Formula  Space group  System  experiment  Method  Remark  Result
RbGeI3  Pm-3m  -  volume 43.07 Å³/atom (diffraction)  WC  -  volume per atom 40.3 A^3/atom
trigonal TiSSe  P3m1, trigonal  -  -  WC  -  DOS within ~0.2 eV of E_F 0.260 states/eV per atom; ⟨v_F⟩ 3.704 10⁵ m/s
cubic Cs2TlBiBr6  Fm-3m, cubic  -  -  DFT-LDA  doubtful: it includes the strain energy of another functional's geometry  formation energy -1.40 eV/atom
In2SbBi  P4mm  -  -  DFT-LDA  -  DOS within ~0.2 eV of E_F 0.290 states/eV per atom; ⟨v_F⟩ 6.431 10⁵ m/s
trigonal InGaS2  P-3m1, trigonal  -1.5% biaxial strain in the (0001) plane  -  PBE+D3(BJ)  -  total energy per atom referenced to zero strain 3.970 meV/atom; ⟨σ_∥⟩ (tension positive) -1.727 GPa
trigonal Mg4SSeTe2  P3m1, trigonal  -  -  DFT (PBEsol)  -  formation energy -1.03 eV/atom
MoSTe  R3m  at 2 GPa  -  rev-vdW-DF2  -  volume per atom 20.9 A^3/atom
SnGe3S2Se2  Pm  -1.6% biaxial strain in the (001) plane  -  HSE06@PBE  -  computed band gap 0.99 eV
Pt3Ni3P2  P-4m2  -  -  DFT (PBEsol)  -  crystal density 13.50 g/cm^3; ⟨d_NN⟩ 2.462 Å; unit cell dimension a 3.605 Å; c-axis lattice parameter 7.791 Å; average distance from the P site to its 12 nearest neighbors 2.624 Å
Nb2CAl  P63/mmc  on the lattice of Nb2CSn  unstrained Nb2CAl (MAX phase, P63/mmc): band gap 0 eV (a metal, no gap)  r2SCAN meta-GGA  -  computed band gap 0.00 eV
tetragonal ZrNbO4  P4/mmm, tetragonal  +3.38% shear strain between [110] and [001]  -  DFT (PBE)  -  DOS within ~0.2 eV of E_F 0.723 states/eV per atom
tetragonal HfZr3O8  P-42m, tetragonal  +1% biaxial strain in the (001) plane  -  DFT (PBEsol)  -  unit cell dimension a 5.111 Å; c-axis lattice parameter 5.143 Å; crystal density 7.170 g/cm^3; ⟨d_NN⟩ 2.074 Å; d_min(Zr–first shell) 2.085 Å; out-of-plane strain ε_⊥ for the (001) orientation -0.411 %
cubic tungsten trioxide  -  +2.4% uniaxial strain along [111], other dimensions held  -  DFT (PBE)  without LO-TO splitting  highest Γ-point phonon frequency 541 cm-1
ramsdellite MnO2  Pnma  -  MnO2 (P42/mnm): ordered moment 2.34 μB (for Mn)  PBE+D3(BJ)  not the ground state  largest atomic spin magnetic moment 2.789 μB
antifluorite sodium telluride  -  +1.6% uniaxial strain along [111]  unstrained Na2Te (Fm-3m): volume 32.60 Å³/atom (diffraction)  DFT (PBE)  -  volume per atom 33.2 A^3/atom
Sr2TiNbO6  P4/mmm  at 9 GPa  -  DFT (PBEsol)  -  volume per atom 11.9 A^3/atom
AgTlTeO3  Iba2  +1.12% shear strain between [100] and [010]  -  r2SCAN meta-GGA  -  harmonic average of the effective mass of holes over crystal directions 3.554 m_0
monoclinic ScAlSi2O7  C2, monoclinic  -  -  DFT (PBE)  -  conduction-band effective mass 1.76 m_0
wurtzite silicon carbide  -  +1.6% biaxial strain in the (10-10) plane, other dimensions held  unstrained SiC (phase not stated): hole mass 1 m_e (mean value)  PBE+D3  -  harmonic average of the effective mass of holes over crystal directions 0.660 m_0; total energy per atom referenced to zero strain 9.124 meV/atom; ⟨σ_∥⟩ (tension positive) 8.586 GPa
rutile titanium dioxide  -  -  a = 4.594, c = 2.962 Å (rutile), density 4.23 g/cm³ (rutile, natural mineral)  DFT-LDA  -  unit cell dimension a 4.555 Å; c-axis lattice parameter 2.923 Å; crystal density 4.375 g/cm^3; ⟨d_NN⟩ 1.932 Å
orthorhombic Ir2NiRuAl4  Cmmm, orthorhombic  -  -  DFT-LDA  -  formation energy -0.85 eV/atom
α-PbO  P4/nmm  -0.5% biaxial strain in the (001) plane  -  rev-vdW-DF2  -  out-of-plane strain ε_⊥ for the (001) orientation 0.820 %
Ga3AlN4  Pm  -2.25% biaxial strain in the (001) plane  -  DFT (PBE)  -  volume per atom 11.1 A^3/atom
Ru5Pt3Ag2  Cmmm  +1.5% uniaxial strain along [100]  -  DFT (PBE)  -  longest Pt bond length in the first coordination shell 2.806 Å; average transverse strain -0.508 %
tetragonal HZO  P-4m2, tetragonal  -  -  RPBE  -  computed smallest valence-to-conduction band gap at the same k-point 4.370 eV
quartz-type germanium dioxide  -  +1.5% biaxial strain in the (11-20) plane, other dimensions held  -  CHGNet 0.3.0 (machine-learned potential)  -  total energy per atom referenced to zero strain 1.673 meV/atom; ⟨σ_∥⟩ (tension positive) 1.217 GPa
cubic nickel  Fm-3m, cubic  -  ordered moment 0.6 μB (for Ni, reduced to saturation at 0 K)  WC  -  DOS within ~0.2 eV of E_F 1.714 states/eV per atom; ⟨v_F⟩ 2.789 10⁵ m/s; near-E_F spin polarization -79.33 %; largest atomic spin magnetic moment 0.659 μB
orthorhombic Nd2Fe2Al  Cmce, orthorhombic  -  -  DFT (PBE)  -  volume per atom 20.8 A^3/atom
SnPt2Se6  -  2D slab, +1% biaxial strain in its plane  -  DFT (PBEsol)  -  total energy per atom referenced to zero strain 2.116 meV/atom; avg. in-plane σ_2D (tension > 0) 0.859 N/m
rhombohedral B5P3N2  R3m, rhombohedral  -  -  r2SCAN meta-GGA  -  volume per atom 9.4 A^3/atom
Sc3In2Al3N8  C2/m  -  -  DFT (PBEsol)  -  unit cell dimension a 9.772 Å; lattice parameter b 4.433 Å; c-axis lattice parameter 8.712 Å; crystal density 5.473 g/cm^3; ⟨d_NN⟩ 2.106 Å; angle between the a and c axes of the conventional cell 116.3 °
orthorhombic TiPdGe2  Pmn21, orthorhombic  +1.12% shear strain between [001] and [100]  -  DFT (PBE)  -  DOS within ~0.2 eV of E_F 0.346 states/eV per atom